* Ge5SiN8 (space group I-4), -1.2% biaxial strain in the (001) plane: PBE0@PBE theoretical electronic band gap 4.6 eV
* YSc2In2N5 (space group #44), ε_[100] = +0.5%, uniaxial: PBE mean atomic volume 13 Å^3/atom
* WMo2CrN4 (space group P3m1), -0.5% biaxial strain in the (0001) plane: PBE (remark: doubtful) electronic DOS in a window of about ±0.2 eV centered on the Fermi energy 0.486 states/eV per atom, strain energy E_s 1.196 meV per atom, average in-plane stress (tensile positive) -3.602 GPa
* AlPO4 (aluminum phosphate) (space group #82): HSE06@PBE theoretical smallest valence-to-conduction band gap at the same k-point 7.668 eV
* HfSnO4 (space group #65), [010]–[001] shear strain: +4.5%: GW (G₀W₀@LDA) theoretical electronic band gap 4.2 eV
* VTa2NbO8 (space group #65), (010)-plane biaxial strain: -3%, cell clamped out of plane: rSCAN electronic DOS in a window of about ±0.4 eV centered on the Fermi energy 0.339 states/eV per atom, degree of spin polarisation around E_F 38.71 %, maximum spin magnetic moment on a single atom 2.058 μ_B
* Ti6CN5 (space group #12): PET-OMat-S (machine-learned potential) mean atomic volume 10 Å^3/atom
* Ru4Ge3Si (space group R3), -1.5% biaxial strain in the (0001) plane: PBEsol strain energy E_s 8.753 meV per atom, average in-plane stress (tensile positive) -6.545 GPa
* MnFePd3Ni3 (space group P-4m2), -0.5% uniaxial strain along [110]: SevenNet-0 (machine-learned potential) strain energy E_s 0.151 meV per atom, uniaxial stress (+ tensile, − compressive) -0.741 GPa
* Ni3Cu5 (space group #10), biaxial ε_∥ = +0.75%, (010) plane: PBE mean atomic volume 12 Å^3/atom
* CdCu2O3 (space group #156): PBE E_form -0.6 eV/atom
* GeSi5 (space group #119), biaxial ε_∥ = -1.5%, (001) plane: Tersoff (force field) wavenumber of the lowest-lying optical phonon at the Brillouin zone centre (negative if imaginary) 168.0 cm^-1
* Ti3MoSi3Ge (space group Pmm2), +2.4% biaxial strain in the (100) plane: r2SCAN+rVV10 (remark: doubtful) strain energy E_s 10.70 meV per atom
* Gd6Ag23Ge (space group #225): PBE+U maximum spin magnetic moment on a single atom 6.970 μ_B
* WNbP2Cl2 (space group #187), cell parameters taken from WCrP2Cl2: rev-vdW-DF2 average nearest-neighbor distance ⟨d_NN⟩ 2.538 Å, average Nb-site bond length (6 nearest neighbors) 2.565 Å
* cubic zinc selenide: PBEsol mean atomic volume 22 Å^3/atom [experiment: volume 22.76 Å³/atom (diffraction)]
* Pb4GeSeTe4 (space group #160), (0001)-plane biaxial strain: +1.6%, cell clamped out of plane: PBE harmonic mean of the directional hole effective masses 0.095 mₑ
* cubic zirconia: GW (G₀W₀@PBE) theoretical smallest valence-to-conduction band gap at the same k-point 5.133 eV [experiment: ZrO2 (monoclinic, P21/c): smallest direct gap 5.3 eV (electron energy loss spectroscopy)]
* Pb2GeSi5 (space group #8), ε_[010] = -3%, uniaxial: revPBE electronic DOS in a window of about ±0.2 eV centered on the Fermi energy 0.101 states/eV per atom
* InGaPAs (space group #156), (0001)-plane biaxial strain: +2.4%, cell clamped out of plane: PET-OMAD-S (machine-learned potential) (remark: without LO-TO splitting) highest-frequency Γ mode without LO–TO splitting 299 cm^-1
* Fe7W (space group #229): PBE theoretical electronic band gap 0.0 eV
* cubic SrZrO3 (space group Pm-3m): r2SCAN0 theoretical electronic band gap 6.1 eV
* LuOI (space group P4/nmm): PBE+D3(BJ) (remark: doubtful) static dielectric constant ε_0 14
* SrHfO3 (space group Imma), +3% biaxial strain in the (001) plane: PET-MAD-S 1.6 (machine-learned potential) strain energy E_s 21.86 meV per atom, average in-plane stress (tensile positive) 8.252 GPa